Q: What does r2SCAN meta-GGA give for aurostibite (gold diantimonide)?
A: The average C_abs/V of a small sphere in water (λ = 700–1350 nm) is 3.9 μm² per μm³ and the average C_abs/V of a small sphere in water (λ = 400–700 nm) is 9.7 μm² per μm³.

Q: What does the Bethe-Salpeter equation (on r2SCAN's bands) give for RbKO (space group R-3m)?
A: The total oscillator strength of the lowest bright exciton is 1.53 per nm³, the oscillator strength f of the lowest-energy bright exciton, maximized over light polarization is 2.3 per nm³, the Bethe-Salpeter binding energy Eb of the first singlet exciton is 0.604 eV, the energy of the first bright exciton relative to the lowest singlet exciton is 266 meV and the energy of the first non-dark singlet exciton relative to the lowest singlet is 266 meV.

Q: What does r2SCAN meta-GGA give for ferroelectric lithium metaniobate (space group R3c)?
A: The electron effective mass is 1.61 m₀.

Task: estimate the r2SCAN meta-GGA result for Na2PtP (space group R3m).
Answer: mean atomic volume 19 Å³/atom

Q: What does r2SCAN meta-GGA give for BaIr2B2 (space group I4/mmm)?
A: The formation energy is -0.6 eV per atom.

Task: estimate the HSE06 hybrid DFT result for CeCl2F6 (space group C2/m).
Answer: calculated minimum direct band gap 2.27 eV

Task: estimate the r2SCAN meta-GGA result for LiPtGa2 (space group Fm-3m).
Answer: magnetization M 0.0 μB/atom

Q: What does HSE06+D3 give for YSbBr3Cl3 (space group R3)?
A: The mean atomic volume is 31 Å³/atom.

Task: estimate the r2SCAN+rVV10 result for Ca2GaAlSi2 (space group P3m1).
Answer: magnetization M 0.0 μB/atom

Q: What does r2SCAN meta-GGA give for arsenopyrite-type FeAsSe (remark: without LO-TO splitting)?
A: The highest phonon wavenumber at q = 0 (without LO–TO splitting) is 346 1/cm.

Q: What does r2SCAN, of the electrons alone, at long wavelengths give for RbGeCl2F (space group Cm)?
A: The optical anisotropy Δn is 0.322 and the refractive index (RI) is 1.744.

Task: estimate the r2SCAN, of the electrons alone, at long wavelengths result for bismuth tellurium chloride (space group P6_3mc).
Answer: optical anisotropy Δn 0.811 and refractive index (RI) 2.882

Task: estimate the DFT (PBEsol) result for TiAl3-type Pd3Tl (space group I4/mmm).
Answer: logarithmic average phonon frequency ω_log 12.3 meV and λ × mean-squared phonon energy 25 meV²

Task: estimate the HSE06 hybrid DFT result for CuCdSi3As5 (space group P1).
Answer: magnetization M 0.0 μB/atom

Q: What does HSE06 hybrid DFT give for Ag2AlIO6 (space group Fm-3m)?
A: The calculated bandgap is 1.4 eV.

When K2NaBP2 (C2/m) is measured, the volume is 27.16 Å³/atom (diffraction).
Q: What does r2SCAN meta-GGA give for K2NaBP2 (space group Immm)?
A: The mean atomic volume is 28 Å³/atom.